Simulation summary

1. Bi2Ca in Cmcm: OFR2 mean atomic volume 30.1 Å^3/atom [observed: volume = 30.82 Å³/atom (diffraction)]
2. blythite (Mn5O12Si3): r²SCAN formation energy per atom -2.43 eV per atom
3. Cu3Au-type Cu3Pt: rev-vdW-DF2 mean atomic volume 12.7 Å^3/atom
4. Fe2VSn in Fm-3m: B3LYP mean atomic volume 14.6 Å^3/atom [observed: volume = 13.23 Å³/atom (diffraction)]
5. vysotskite (PdS) in P4_2/m: vdW-DF2 formation energy per atom -0.39 eV per atom [observed: formation enthalpy = -75 kJ/mol (298 K, thermochemical tables)]
6. ClTl in Pm-3m: HSE06+D3 (remark: D3 may have made this false) mean atomic volume 27.3 Å^3/atom [observed: volume = 29.68 Å³/atom (diffraction)]
7. orthorhombic BaBr2 in Pnma: AM05 mean atomic volume 34.0 Å^3/atom [observed: volume = 33.90 Å³/atom (diffraction)]
8. rhombohedral I3Sb in R-3: DFT-LDA unit-cell parameter a 7.283 Å, c 19.881 Å [observed: a = 7.47 Å (hR8)]
9. GdPd3 in Pm-3m: RPBE mean atomic volume 18.4 Å^3/atom [observed: volume = 16.98 Å³/atom (diffraction)]
10. cubic GaP: PBE0 (remark: of the electrons alone, at long wavelengths) optical refractive index 2.96, double refraction 0.000 [observed: refractive index = 3.31]
11. YNi2B2C in I4/mmm: HSEsol net spin moment 0.00 μ_B/atom
12. La2O7Zr2 in Fd-3m: vdW-DF-cx bulk modulus B 168 GPa [observed: bulk modulus = 168 GPa (powder, synchrotron XRD in a diamond anvil cell)]